Computed values

When chalcopyrite copper aluminum disulfide (ε_biax = -0.5% in the (001) plane) is calculated with HSE06, the volume is 18.5 Å³ per atom. In experiments on unstrained CuAlS2 (I-42d), the volume is 18.57 Å³/atom (diffraction).

When Ta2MoO6 (space group P-31m) is calculated with vdW-DF2, the density of states within about 0.2 eV of the Fermi level is 0.530 states/eV per atom, the spin polarisation near the Fermi level is -26.67 % and the largest spin moment on one atom is 2.257 μB.

When Fe6Cu3PdNi2 (space group P4/mmm, tetragonal) is calculated with PET-OMat-S (machine-learned potential), the formation energy is 0.06 eV per atom.

When Ca2LaScCu2Se6 (space group Pm) is calculated with r2SCAN (remark: doubtful), the mean electron effective mass is 0.57 electron masses.

When V2MnRu3 (space group P4/mmm, tetragonal) is calculated with PBEsol (remark: not the ground state), the formation energy is -0.16 eV per atom.

When TiNb5C3 (space group R3, rhombohedral) is calculated with PET-OMat-S (machine-learned potential), the formation energy is -0.53 eV per atom.

We ran PBEsol on AgCuCl6 (space group R-3, rhombohedral) (pressure: 1.5 GPa) and found that its reflectance at 589 nm is 51.80 %, its refractive index at 589 nm is 1.384, its extinction coefficient at 589 nm is 2.408, its refractive index at 193 nm is 1.998 and its extinction coefficient at 193 nm is 0.331.

We ran PBEsol on IrPd2 (space group I4/mmm, tetragonal) (same cell size and shape as CoPd2) and found that its elastic Debye temperature is 400.8 K.

When Ag4Au5Zn (space group P2/m, monoclinic) is calculated with HSEsol, the volume is 16.6 Å³ per atom.

When Sc2GaSb (space group Cmcm) (-3.6% uniaxial strain along [001], other dimensions held) is calculated with r2SCAN, the mean distance to the nearest neighbour is 2.776 Å and the longest distance from Sc to its first shell of neighbours is 3.225 Å.

We ran HSE06 on TiSi (space group Cmmm) and found that its volume is 14.4 Å³ per atom.

We ran PET-OMat-S (machine-learned potential) on Cr2MoCu12 (space group I4/m) (remark: without LO-TO splitting) and found that its highest zone-center phonon frequency is 249 cm⁻¹.

When Fr4Mg2Se3O (space group Cm) is calculated with PBEsol0, the calculated smallest direct gap is 3.191 eV.

When eriochalcite (H4CuO2Cl2) is calculated with r2SCAN+rVV10 (remark: doubtful), the mean electron effective mass is 2.48 electron masses.

We ran PET-OMAD-S (machine-learned potential) on Ti2GaSi (space group P63/mmc) and found that its lowest optical phonon at the zone centre (negative if imaginary) is 86.74 cm⁻¹.

When HgZnSeTe (space group Cc, monoclinic) is calculated with PET-OMAD-S (machine-learned potential), the volume is 28.0 Å³ per atom.

We ran mBEEF on CrWCo10 (space group Cm, monoclinic) (remark: doubtful) and found that its net magnetic moment is 1.04 μB per atom.

When Lu2AsO2 (space group I4/mmm, tetragonal) is calculated with HSE06, the volume is 17.3 Å³ per atom.

We ran r2SCAN+rVV10 on Hf2TaVS8 (space group P3m1, trigonal) (same cell size and shape as Hf2TaZrS8) and found that its mean distance to the nearest neighbour is 2.502 Å and its mean distance from the V site to its 6 nearest neighbours is 2.440 Å.

We ran MACE-MPA-0 (machine-learned potential) on LaCoNiAs2 (space group P4/nmm, tetragonal) and found that its bulk modulus is 117 GPa.

We ran rSCAN on CsRb2I3Br6 (space group C2/m, monoclinic) (remark: doubtful: it includes the strain energy of another functional's geometry) and found that its formation energy is -1.20 eV per atom.

We ran mTASK on Ca6W2N6O (space group R-3, rhombohedral) (pressure: 9 GPa) and found that its hole mass (harmonic mean over directions) is 0.997 m_e and its median energy of the optical transitions is 6.999 eV.

When C16H8Se3 (space group P212121, orthorhombic) (same cell size and shape as C16H8S3) is calculated with rVV10, the hole mass (harmonic mean over directions) is 2.798 m_e.

When CaTaNO2 (space group Imma, orthorhombic) is calculated with BLYP, the hole mass (harmonic mean over directions) is 0.281 m_e.

We ran r2SCAN+D3(BJ) on niobium diselenide (space group P63mc, hexagonal) and found that its volume is 21.8 Å³ per atom. As measured, NbSe2 (P-6m2) has a volume of 21.56 Å³/atom (diffraction).

We ran MS0 on K2NiF4-type calcium orthogermanate and found that its volume is 11.8 Å³ per atom. Experiment gives Ca2GeO4 (Pnma) a volume of 14.46 Å³/atom (295 K, diffraction).

We ran r2SCAN on potassium tantalate (space group Pm-3m, cubic) (initial structure: P4mm) and found that its shear modulus (Hill average) is 134.9 GPa, its Young's modulus (Hill average) is 333.5 GPa, its elastic constant C11 is 462.7 GPa, its elastic constant C12 is 83.94 GPa and its elastic constant C44 is 107.3 GPa. Measurements on KTaO3 (Pm-3m) find a shear modulus of 124 GPa, a Young's modulus of 316 GPa, a C11 of 431 GPa (cubic, single crystal, 298 K), a C12 of 102.7 GPa (cubic perovskite, single crystal, Brillouin scattering) and a C44 of 109 GPa (at room temperature).

We ran HSE06 on ScGa2InN4 (space group Pmm2, orthorhombic) and found that its calculated smallest direct gap is 2.452 eV and its median energy of the optical transitions is 7.630 eV.

When Rh3Co2 (space group R-3m) is calculated with MACE-MPA-0 (machine-learned potential) (remark: without LO-TO splitting), the highest zone-center phonon frequency is 243 cm⁻¹.

We ran r2SCAN on Sn5STe4 (space group R-3m) (+1% biaxial strain in the (10-10) plane) and found that its energy relative to the unstrained cell is 1.434 meV/atom and its mean in-plane stress, positive in tension is 0.767 GPa.

When PdCd (space group Pm-3m, cubic) is calculated with LDA (remark: doubtful), the mean Fermi velocity is 8.014 10⁵ m/s.

When Ba2SnTe3 (space group P-3m1) is calculated with r2SCAN, the bulk modulus is 34 GPa.